Simulation summary

L12 YbTl3(110) slab by r2SCAN → surface energy 0.6 J/m²
tetragonal V5Ge in P42/mmc by r2SCAN (remark: the magnetic order is undecided) → magnetic moment 0.0 μB per atom
tetragonal Zr3SnO8(103) slab in I-42m by r²SCAN+rVV10 → surface energy 1.9 J/m²
BaV3O8 in P21/m by r²SCAN+U → free path beyond which half of the heat is carried at 300 K by the Boltzmann equation in r2SCAN+U 1.2 nm, share of the heat-carrying phonons' scattering that is by four-phonon collisions at 300 K by the Boltzmann equation in r2SCAN+U 25.9 %
ikunolite (Bi4S3) by r²SCAN+rVV10 → formation energy -0.3 eV per atom
Sr4PdCu3 in Pmm2 by r2SCAN → magnetic moment 0.0 μB per atom
BiSc3Te2 in R-3m, (01-12) surface by r²SCAN+rVV10 → surface energy 0.8 J/m²
orthorhombic SrCu4Si2 in Cmmm by r2SCAN → formation energy -0.2 eV per atom
cubic LaAlO3 by r2SCAN → bulk modulus 212 GPa; vs experiment: LaAlO3 (rhombohedral perovskite, R-3c): bulk modulus = 177 GPa (XRD)
Rh4Zn3Ge in P4/mmm by r2SCAN → shear modulus 91 GPa, Young's modulus 237 GPa
orthorhombic LaCu2Al4Si in Pmm2 by r2SCAN → phonon-limited resistivity at 300 K along the best direction in r2SCAN, with any correction for spin-orbit coupling 9.67 μΩ cm
monoclinic SrSn3Se4 in Pm by HSE06 → calculated least direct gap 1.02 eV
WC-type ZrSe(10-11) slab in P-6m2 by r2SCAN → surface energy 1.4 J/m²
orthorhombic ordered Mg0.5Zn0.5Te0.5Se0.5 in Pca21, temperature: 900, bands: hse06, carriers: electrons, doping: 19 by strained cells' levels (r²SCAN, without spin-orbit coupling) → electrons' deformation potential 5.1 eV
tetragonal Nb5Se2 in I4/mmm by r²SCAN+rVV10 → magnetic moment 0.0 μB per atom
hexagonal Ho2Ga3Si in P6/mmm by r2SCAN → density 7.95 g/cm³, energy above competing phases -10 meV/atom, states at Fermi level 0.26 per eV per atom
trigonal LiRhS2 in P-3m1 by r2SCAN → density 4.60 g/cm³, energy above competing phases -13 meV/atom, cohesive energy 4.20 eV/atom
cubic Cs2KCrCl6 in Fm-3m by HSE06 (remark: the magnetic order is undecided) → largest atomic moment 2.76 μB, magnetisation 0.00 T, lead of parallel spins over the best other order 0.0 meV per magnetic atom
α-La2S3 by r2SCAN → lattice thermal conductivity in its best direction at 300 K by the Boltzmann equation in r2SCAN 3.37 W/(m K)
trigonal ordered Mg0.8Cd0.2Te in P3m1 by r²SCAN+rVV10 → lattice thermal conductivity along a at 300 K by the Boltzmann equation in r2SCAN 6.63 W/(m K), lattice thermal conductivity along b at 300 K by the Boltzmann equation in r2SCAN 6.63 W/(m K), lattice thermal conductivity along c at 300 K by the Boltzmann equation in r2SCAN 3.95 W/(m K), free path beyond which half of the heat is carried at 300 K by the Boltzmann equation in r2SCAN 74.5 nm, mean lattice thermal conductivity with one isotope of each element at 300 K by the Boltzmann equation in r2SCAN 5.94 W/(m K), share of the heat-carrying phonons' scattering that is by four-phonon collisions at 300 K by the Boltzmann equation in r2SCAN 20.2 %
orthorhombic In4SnTe7(010) slab in Pmn21 by r²SCAN+rVV10 → surface energy 0.3 J/m²
NiSn(BO3)2 in R-3, (10-14) surface by r²SCAN+U → ionization energy 7.0 eV
La2WO6 in Pmn21 by r2SCAN → density 6.82 g/cm³, energy above competing phases 7 meV/atom, cohesive energy 6.92 eV/atom
Laves phase RbBi2(110) slab by r²SCAN+rVV10 → surface energy 0.4 J/m²